Pb3Ge2Sn in No. 156 was studied in PET-OMAD-S (machine-learned potential) (remark: without LO-TO splitting), where its highest optical phonon frequency at Γ equals 197 cm⁻¹.
Co4Ni4Si3Ge in Pm was studied in PET-OMat-S (machine-learned potential) (remark: without LO-TO splitting), where its highest optical phonon frequency at Γ equals 392 cm⁻¹.
Li2ClBr in P3m1 (+2% biaxial strain in the (0001) plane, other dimensions held) was studied in r2SCAN (remark: without LO-TO splitting), where its highest optical phonon frequency at Γ equals 351 cm⁻¹.
CuFePt2F12 in No. 2 was studied in PET-OMat-S (machine-learned potential) (remark: without LO-TO splitting), where its highest optical phonon frequency at Γ equals 557 cm⁻¹.
Within PBEsol, beta′-NbRu (remark: without LO-TO splitting) is found to have a highest optical phonon frequency at Γ of 159 cm⁻¹.
Within SevenNet-0+D3(BJ) (machine-learned potential), InGaSeTe in P-6m2 (remark: without LO-TO splitting) is found to have a highest optical phonon frequency at Γ of 245 cm⁻¹.
Within PBE, FeMn in Pm-3m (remark: without LO-TO splitting) is found to have a highest optical phonon frequency at Γ of 263 cm⁻¹.
Within PBE, Si3Sb4 in No. 220 (remark: without LO-TO splitting) is found to have a highest optical phonon frequency at Γ of 320 cm⁻¹.
Within r2SCAN, SrRu2As2 in No. 139 (remark: without LO-TO splitting) is found to have a highest optical phonon frequency at Γ of 279 cm⁻¹.
Within PBEsol, RbI3 in I4/mmm (remark: without LO-TO splitting) is found to have a highest optical phonon frequency at Γ of 131 cm⁻¹.
Within r2SCAN, hexagonal lithium phosphide in No. 194 (biaxially strained by +1% in the (0001) plane) (remark: without LO-TO splitting) is found to have a highest optical phonon frequency at Γ of 492 cm⁻¹.
Experimentally, unstrained HgSe (F-43m) has a highest zone-centre phonon of 133 cm⁻¹ (90 K, Raman scattering). zinc-blende mercury selenide in No. 216 (biaxially strained by +1.2% in the (111) plane) was studied in PBE (remark: without LO-TO splitting), where its highest optical phonon frequency at Γ equals 109 cm⁻¹.
Within MACE-MPA-0 (machine-learned potential), B2 iron monoaluminide (+2% uniaxial deformation along [001], cell otherwise fixed) (remark: without LO-TO splitting) is found to have a highest optical phonon frequency at Γ of 279 cm⁻¹.
scandium tantalate (ScTaO4) in No. 115 was studied in MACE-MPA-0 (machine-learned potential) (remark: without LO-TO splitting), where its highest optical phonon frequency at Γ equals 647 cm⁻¹.
YScInN3 in No. 44 was studied in PET-OMat-S (machine-learned potential) (remark: without LO-TO splitting), where its highest optical phonon frequency at Γ equals 520 cm⁻¹.
Within PBE, LaLuO3 in P3m1 (remark: without LO-TO splitting) is found to have a highest optical phonon frequency at Γ of 512 cm⁻¹.